{"compound": "TaVPd₂", "space_group": "P4mm, #99", "method": "PET-MAD-S 1.6 (machine-learned potential)", "remark": "without LO-TO splitting", "maximum zone-center phonon frequency (no LO-TO splitting) [1/cm]": 253}
{"compound": "BiNbO₄", "space_group": "C2/c, #15", "system": "(001) plane strained biaxially by +2%, remaining dimensions unchanged", "expt.": "unstrained BiNbO4 (Pnna): highest zone-centre phonon = 894 cm⁻¹ (powder, Raman scattering at room temperature)", "method": "MACE-MPA-0 (machine-learned potential)", "remark": "without LO-TO splitting", "maximum zone-center phonon frequency (no LO-TO splitting) [1/cm]": 698}
{"compound": "CdBeSSe", "space_group": "P-4m2", "method": "PET-MAD-S 1.6 (machine-learned potential)", "remark": "without LO-TO splitting", "maximum zone-center phonon frequency (no LO-TO splitting) [1/cm]": 562}
{"compound": "Cu₂CaGeS₄", "space_group": "I4̄2m, #121", "method": "PBEsol", "remark": "without LO-TO splitting", "maximum zone-center phonon frequency (no LO-TO splitting) [1/cm]": 387}
{"compound": "Nb2PtAl3", "space_group": "P3m1", "method": "SevenNet-0 (machine-learned potential)", "remark": "doubtful: it relaxed to a cell whose proportions differ from the given one's by over 8%; without LO-TO splitting", "maximum zone-center phonon frequency (no LO-TO splitting) [1/cm]": 394}
{"compound": "SrYCd₄", "space_group": "I4̄m2, #119", "method": "r2SCAN", "remark": "without LO-TO splitting", "maximum zone-center phonon frequency (no LO-TO splitting) [1/cm]": 170}
{"compound": "Mg2Pd3As", "space_group": "R-3m", "method": "HSE06", "remark": "without LO-TO splitting", "maximum zone-center phonon frequency (no LO-TO splitting) [1/cm]": 302}
{"compound": "alpha-Bi", "system": "biaxial ε_∥ = +1.6%, (112̄0) plane", "expt.": "unstrained Bi (A7, R-3m): highest zone-centre phonon = 2.9 THz, or 96.7 cm⁻¹ (A1g mode, pump-probe coherent phonon)", "method": "HSE06", "remark": "without LO-TO splitting", "maximum zone-center phonon frequency (no LO-TO splitting) [1/cm]": 117}
{"compound": "CuInSnTe₃Se", "space_group": "P1, #1", "method": "PET-OMAD-S (machine-learned potential)", "remark": "without LO-TO splitting", "maximum zone-center phonon frequency (no LO-TO splitting) [1/cm]": 200}
{"compound": "Hf₂SnS₄Se₂", "space_group": "P3m1, #156", "method": "r²SCAN+D3(BJ)", "remark": "without LO-TO splitting", "maximum zone-center phonon frequency (no LO-TO splitting) [1/cm]": 341}
{"compound": "NbTiCN", "space_group": "R3m, #160", "system": "P = 7.5 GPa", "method": "PBEsol", "remark": "without LO-TO splitting", "maximum zone-center phonon frequency (no LO-TO splitting) [1/cm]": 689}
{"compound": "Sr2PdCu", "space_group": "R3m", "method": "CHGNet 0.3.0 (machine-learned potential)", "remark": "without LO-TO splitting", "maximum zone-center phonon frequency (no LO-TO splitting) [1/cm]": 139}